DFT results

RbFeF4 (rubidium iron tetrafluoride) (space group No. 123) / WC (remark: doubtful: it includes the strain energy of another functional's geometry) / E_f: -2.38 eV per atom
C2NbSi (space group No. 186) / DFT (PBEsol) / mean density of states in a window of roughly ±0.2 eV centred on E_F: 0.436 states/eV per atom
GdTiGe (space group I4/mmm), -3% biaxial strain in the (001) plane, other dimensions held / DFT (PBEsol) / ⟨d_NN⟩: 2.754 Å / distance from gadolinium to the closest atom in its first coordination shell: 2.890 Å / first-shell Gd bond distance (max.): 3.529 Å
PbTiO3 (lead titanium oxide) (space group No. 221), lattice fixed to that of PbZrO3 / PBEsol0 / calculated E_g^dir: 3.583 eV
L21 Co2SnTi / PET-OMat-S (machine-learned potential) / E_f: -0.38 eV per atom [observed: formation enthalpy = -154 kJ/mol (powder, 298 K, high-temperature direct synthesis calorimetry)]
ScAlO3 (space group R3c), at 7.5 GPa / DFT-LDA / volume per atom: 9.1 A^3/atom [observed: ScAlO3 (Pnma) at ambient pressure: volume = 9.30 Å³/atom (293 K, diffraction)]
CuPt-ordered AsIn2P / GFN1-xTB (tight binding) / C44: 16.93 GPa / VRH Poisson's ratio: 0.353 / empirically predicted hardness H_V: 2.949 GPa / v_L (polycrystal): 4.105 km s⁻¹ / polycrystalline shear wave velocity: 1.954 km s⁻¹ / θ_D^el: 217.5 K
Si (elemental silicon) (space group No. 206), under biaxial strain of +3% in the (001) plane, other dimensions fixed / EDIP (force field) / lowest ω_opt(Γ) (< 0 if imaginary): 100.3 cm-1
Ge2PbSi (space group No. 115) / rSCAN (remark: doubtful: it includes the strain energy of another functional's geometry) / E_f: 0.22 eV per atom
Mo2Te8TiV (space group No. 6) / r2SCAN+rVV10 / calculated VBM–CBM gap: 0.00 eV
GeP2Sr (space group No. 156) / DFT (r2SCAN) / calculated VBM–CBM gap: 0.00 eV
Ge4S2SeTe (space group No. 6), biaxially strained by +3% in the (001) plane / DFT-LDA / total energy per atom referenced to zero strain: 9.743 meV/atom / ⟨σ_∥⟩ (tension positive): 2.341 GPa
HfMn2 (space group No. 194) / DFT-LDA / lattice constant a: 4.780 Å / c-axis lattice parameter: 7.953 Å / density ρ: 12.17 g/cm³ / ⟨d_NN⟩: 2.506 Å / distance from hafnium to the closest atom in its first coordination shell: 2.805 Å / first-shell Hf bond distance (max.): 2.972 Å [observed: a = 5.007, c = 8.237 Å (MgZn2 type (C14))]
NbO6Sr2Ti (space group No. 123), under uniaxial strain of -1% in the [001] direction / DFT (PBE) / lattice constant a: 4.012 Å / c-axis lattice parameter: 7.930 Å / density ρ: 5.361 g/cm³ / ⟨d_NN⟩: 2.139 Å / distance from titanium to the closest atom in its first coordination shell: 1.969 Å / first-shell Ti bond distance (max.): 2.006 Å
YSc2GaN4 (space group C2/m), -2.4% uniaxial strain along [001] / DFT (PBEsol) / lattice constant a: 10.29 Å / lattice constant b: 4.557 Å / c-axis lattice parameter: 8.783 Å / density ρ: 5.434 g/cm³ / ⟨d_NN⟩: 2.134 Å / distance from nitrogen to the closest atom in its first coordination shell: 2.073 Å
BaHf2O6Sr (space group No. 225) / DFT (r2SCAN) / volume per atom: 14.1 A^3/atom
MgO4Zn3 (space group No. 8), under an applied pressure of 5 GPa / DFT (PBEsol) / calculated E_g^dir: 1.304 eV [observed: Mg0.25Zn0.75O (alloy, wurtzite, P63mc): band gap = 3.8 eV (film, 300 K, optical absorption)]
GeP3V (space group No. 62) / DFT (PBE) / lattice constant a: 6.057 Å / lattice constant b: 9.793 Å / c-axis lattice parameter: 6.093 Å
Mo3IrPt2Si3 (space group P3m1) / PET-OMat-S (machine-learned potential) (remark: without LO-TO splitting) / highest optical phonon frequency at Γ: 344 cm-1
SnSiGe2 (space group P-4m2), +3.6% uniaxial strain along [001] / PET-MAD-S 1.6 (machine-learned potential) (remark: without LO-TO splitting) / highest optical phonon frequency at Γ: 376 cm-1
CuLi2Sn (space group No. 225) / DFT-LDA / lowest ω_opt(Γ) (< 0 if imaginary): 79.23 cm-1
InAuO (space group Cmme), at 1.5 GPa / DFT (PBE) (remark: doubtful) / mean density of states in a window of roughly ±0.2 eV centred on E_F: 0.071 states/eV per atom
ClCuPSb (space group No. 156), biaxially strained by -2.25% in the (0001) plane / DFT-LDA / total energy per atom referenced to zero strain: 6.594 meV/atom / ⟨σ_∥⟩ (tension positive): -2.338 GPa
C2Ge5Si5 (space group P3m1) / GFN1-xTB (tight binding) / lowest ω_opt(Γ) (< 0 if imaginary): 34.19 cm-1
HfZrO4 (hafnium zirconate) (space group No. 14), +2.25% shear deformation between [001] and [010] / DFT (PBE) (remark: doubtful) / CBM effective mass: 0.78 m0
wurtzite CuI (space group P63mc) / AM05 (remark: without LO-TO splitting) / highest optical phonon frequency at Γ: 153 cm-1 [observed: CuI (zinc blende (gamma), F-43m): highest zone-centre phonon = 133.3 cm⁻¹ (single crystal, 10 K, first-order Raman scattering)]
Al3N8Sc3Y2 (space group No. 8), lattice fixed to that of Sc3In2Al3N8 / SCAN / reciprocal of the direction-averaged inverse hole effective mass: 0.476 m0
Ti3Ta3C4Si2 (space group P3m1), +3% biaxial strain in the (10-10) plane / DFT (PBEsol) / volume per atom: 12.6 A^3/atom
PbGa2O4 (space group Cc), +1.5% biaxial strain in the (001) plane, other dimensions held / GLLB-SC (remark: doubtful) / CBM effective mass: 0.84 m0
AlInSb2 (space group No. 156) / PET-OMAD-S+D3(BJ) (machine-learned potential) / volume per atom: 30.6 A^3/atom
AgAsCl6Cs2 (space group No. 123) / DFT (PBEsol) / mean density of states in a window of roughly ±0.2 eV centred on E_F: 0.124 states/eV per atom / modulus of rigidity (Hill average): 15.00 GPa / E_Hill: 38.54 GPa / C11: 72.24 GPa / C12: 22.68 GPa / C13: 14.64 GPa
Al3As3GaSb (space group No. 25) / MACE-MPA-0 (machine-learned potential) / θ_D^el: 306.4 K